DFT results

We ran PW91 on neutral V_In (site 2 of 2) in rhombohedral Ga1 In2 O6 Sc1 (R3) (40-atom host supercell, chemical potentials taken from the elemental phases) (remark: doubtful: it includes the strain energy of another functional's geometry) and found that its formation energy is 7.32 eV.
When a two-dimensional structure of rhombohedral S1 Se1 W1 (R3m) (2 ML) is calculated with PBE+rVV10L (remark: doubtful), the electron effective mass is 0.68 m_e.
When monoclinic Hf1 Ni4 W1 (C2/m) is calculated with PBEsol, the density of states within about 0.2 eV of the Fermi level is 0.489 states/eV per atom.
We ran PBEsol on cuprite (Cu2O) and found that its lattice constant a is 4.224 Å, its density is 6.307 g/cm³, its mean distance to the nearest neighbour is 1.829 Å and its shortest distance between two atoms is 1.829 Å. As measured, it has a = 4.27 Å and a density of 6.15 g/cm³ (cuprite, from specific gravity).
We ran PBEsol on orthorhombic Cd1 Pt2 Sr2 (Immm) and found that its lattice constant a is 4.534 Å, its lattice constant b is 5.876 Å, its lattice constant c is 9.088 Å, its density is 9.296 g/cm³, its mean distance to the nearest neighbour is 2.892 Å and its shortest distance between two atoms is 2.689 Å. Experimentally, it has a = 4.56, b = 5.935, c = 9.187 Å (293 K, diffraction, on the paper's own axes).
When neutral Li_i in alpha-PbO2-type MgH2 (H-rich environment, 24 atoms per supercell) is calculated with PBE, the formation energy is 1.35 eV.
We ran PBE on neutral V_Be (8-fold site) in hexagonal Be5 Zr1 (P6/mmm) (54 atoms per supercell) and found that its density of states within about 0.4 eV of the Fermi level is 0.293 states/eV per atom.
When the (100) surface of AuCuAl4 (I422) (6.2 Å film) is calculated with PBE+D3, the work function is 4.36 eV.
When orthorhombic Nb1 Si4 W1 (Cmmm) is calculated with vdW-DF-cx (remark: doubtful: it includes the strain energy of another functional's geometry), the formation energy is -0.45 eV/atom.
We ran PET-OMat-S (machine-learned potential) on Ga substituting for Mn in MnAl2Te4 (Fmm2) (1 in 4) and found that its substitution energy is -0.16 eV.
When rhombohedral Co1 Cu1 Si4 (11-20) (R-3m) (3.9 Å thin film) is calculated with PBEsol, the work function is 4.48 eV.
We ran PBE0@PBE on a neutral O interstitial in Zn3InAlO6 (R3m) (33-atom cell) and found that its calculated widest gap near the Fermi level is 3.570 eV and its calculated gap between filled and empty levels is 3.570 eV.
We ran PET-OMAD-S (machine-learned potential) on In5As3Sb2 (I-4m2) and found that its bulk modulus is 47 GPa.
We ran PBE on a (110)-oriented surface of tetrataenite (NiFe) (8.9 Å thin film) and found that its mean distance to the nearest neighbour is 2.480 Å, its distance between the film's outermost nuclei is 7.075 Å and its shortest distance between two atoms is 2.464 Å.
We ran PET-OMAD-S (machine-learned potential) on the (010) surface of WRuO4 (Cmmm) (6.8 Å film) and found that its surface energy is 1.22 J/m2.
When neutral V_Ge (next to 1 Ge and 2 P) in orthorhombic Ge3 Na1 P3 (Pmc21) (28 atoms per supercell) is calculated with HSE06@PBE (remark: doubtful: the cell, or its vacuum, may be too small for this result), the calculated widest gap near the Fermi level is 1.773 eV and the calculated gap between filled and empty levels is 1.773 eV. Experiment gives undoped Ge3 Na1 P3 (Pmc21) an optical gap of 2.06 eV (at an unstated temperature, by diffuse reflectance).
When orthorhombic Cu2 Ni1 (100) (Immm) (3.7 Å thin film) is calculated with PBEsol (remark: doubtful), the density of states within about 0.2 eV of the Fermi level is 0.903 states/eV per atom.
When monoclinic ordered HgS0.5Se0.5 (010) (Cm) (6.4 Å thin film) is calculated with PBE, the electron affinity is 4.36 eV.
When Bi4O4Br3Cl (I4mm) is calculated with PBE+D3(BJ), the bulk modulus is 42 GPa.
We ran r2SCAN+D3(BJ) on neutral V_Se (site 1 of 6) in trigonal ordered In0.5Ga0.5Se (P3m1) (36 atoms per supercell) and found that its mean outward shift of the defect site's first shell of neighbours is -0.290 Å and its largest shift of a host atom is 0.290 Å.
When neutral V_Ba in rhombohedral Ba2 La1 O6 Ta1 (R-3) (40-atom host supercell, chemical potentials taken from the elemental phases) is calculated with PBEsol (remark: doubtful), the formation energy is 8.17 eV.
We ran r2SCAN on Cl_Te in trigonal Te (P3121) (site fraction 1/27) and found that its calculated gap between filled and empty levels is 0.000 eV.
We ran PBEsol on tetragonal rutile SnO2 (100) (7.2 Å thin film) and found that its calculated band gap is 1.60 eV. In the lab, bulk SnO2 (P42/mnm) shows a band gap of 3.6 eV (bulk).
We ran r2SCAN on monoclinic Cr2 Ni1 Te4 (001) (C2/m) (17.9 Å thin film) and found that its density of states at the Fermi level is 0.507 states/eV per atom, its spin polarisation near the Fermi level is -2.28 % and its largest spin moment on one atom is 3.388 μB.
When Cs2CdCl3F (I4mm) is calculated with LDA (remark: doubtful: it includes the strain energy of another functional's geometry), the energy of mixing from Cs2CdCl4 and Cs2CdF4 in the I4/mmm structure is 56.57 meV/atom.
When N_O (site 1 of 4) in monoclinic ordered Sn0.5Si0.5O2 (P21) (site fraction 1/16) is calculated with MACE-MPA-0 (machine-learned potential), the substitution energy is 5.03 eV.
When monoclinic Ge4 Mn1 Ta1 (C2/m) is calculated with PBEsol, the shortest distance between two atoms is 2.594 Å.
When hexagonal ordered W0.5Mo0.5N (P63/mmc) is calculated with PET-OMat-S (machine-learned potential), the elastic constant C44 is 208.1 GPa.
When a neutral H interstitial in SrPt2 (Fd-3m) (24-atom cell) is calculated with PW91, the density of states within about 0.4 eV of the Fermi level is 0.540 states/eV per atom.
When the (11-20) surface of AuCuSn2 (P-6m2) (6.3 Å film) is calculated with r2SCAN, the calculated band gap is 0.00 eV.
We ran r2SCAN+D3(BJ) on neutral V_Zr in hexagonal Cl3 Zr1 (P63/mcm) (24 atoms per supercell) and found that its density of states within about 0.4 eV of the Fermi level is 0.008 states/eV per atom.
When monoclinic Pd1 Pt1 Te2 (P21/m) is calculated with PET-OMat-S (machine-learned potential), the shear modulus (Hill average) is 16.29 GPa and the Young's modulus (Hill average) is 43.74 GPa.